Task: estimate the LDA result for WMo₂GeSi₅ [Cm, monoclinic] (uniaxially strained by -1.2% along [010]).
Answer: DOS near E_F (about ±0.2 eV) 0.097 states/eV per atom

Task: estimate the PBE result for hexagonal close-packed iridium (-3% (112̄0) biaxial strain).
Answer: DOS near E_F (about ±0.2 eV) 1.211 states/eV per atom, strain energy 56.62 meV atom⁻¹ and mean biaxial stress (tension positive) -20.79 GPa

Q: What does r2SCAN give for SnSiGe₂ [R3m, rhombohedral] (uniaxially strained by -2.4% along [0001])?
A: The DOS near E_F (about ±0.2 eV) is 0.032 states/eV per atom.

Task: estimate the PBEsol result for GaSbP₂ [P4̄m2, tetragonal].
Answer: DOS near E_F (about ±0.2 eV) 0.492 states/eV per atom and average electron speed at the Fermi level 5.479 10⁵ m/s

Q: What does r2SCAN give for TiNb₂N₃ [Immm, orthorhombic] (uniaxially strained by +2% along [001])?
A: The DOS near E_F (about ±0.2 eV) is 0.408 states/eV per atom, the strain energy is 4.297 meV atom⁻¹ and the applied uniaxial stress (σ > 0 for tension) is 6.479 GPa.

Task: estimate the r2SCAN result for a sheet of TaSnS4.
Answer: DOS near E_F (about ±0.2 eV) 0.396 states/eV per atom

Q: What does PBE+SOC give for LaCu2 [P6/mmm] (at 2 GPa)?
A: The DOS near E_F (about ±0.2 eV) is 0.644 states/eV per atom and the average electron speed at the Fermi level is 5.149 10⁵ m/s.

Q: What does r2SCAN give for Ti₃VSi₂Ge₂ [Pmmm, orthorhombic] (+0.8% (001) biaxial strain) (remark: doubtful: the average over energy may be far from the value at the Fermi level itself, and can even change the other way)?
A: The DOS near E_F (about ±0.2 eV) is 0.585 states/eV per atom.

Q: What does AM05 give for PbCdSSe [Pmm2] (on the lattice of PbMgSSe)?
A: The DOS near E_F (about ±0.2 eV) is 0.065 states/eV per atom.

Q: What does r2SCAN give for FeCoMn [P3m1, trigonal]?
A: The DOS near E_F (about ±0.2 eV) is 1.113 states/eV per atom, the average electron speed at the Fermi level is 2.600 10⁵ m/s, the spin polarization near E_F is 0.11 % and the largest atomic spin magnetic moment is 2.543 μB.

Task: estimate the r2SCAN result for InPbTe [R3̄m, rhombohedral] (under 1.5 GPa pressure).
Answer: DOS near E_F (about ±0.2 eV) 0.180 states/eV per atom

Task: estimate the r2SCAN+SOC result for a 2D slab of Ta₄WS₁₀.
Answer: DOS near E_F (about ±0.2 eV) 0.456 states/eV per atom

Task: estimate the PBEsol result for Ti₂SiGe [P6̄m2, hexagonal] (remark: doubtful).
Answer: DOS near E_F (about ±0.2 eV) 0.486 states/eV per atom

Q: What does PBE give for CrSb (chromium monoantimonide) [Pnma, orthorhombic] (under 10 GPa pressure)?
A: The DOS near E_F (about ±0.2 eV) is 0.453 states/eV per atom, the spin polarization near E_F is -31.15 %, the largest atomic spin magnetic moment is 2.578 μB and the H − H(P63/mmc) is -12.31 meV atom⁻¹.
Experimentally, CrSb (P63/mmc) has an ordered moment of 3.2 μB (for Cr, give or take 0.4, at 25 K, by polarised neutron diffraction, on a single crystal).

Q: What does PBE give for Pb2ZrNbO6 [P4/mmm]?
A: The DOS near E_F (about ±0.2 eV) is 0.328 states/eV per atom.

Q: What does PBE give for Pb2TiNbO6 [P4/mmm] (at 15 GPa)?
A: The DOS near E_F (about ±0.2 eV) is 0.242 states/eV per atom.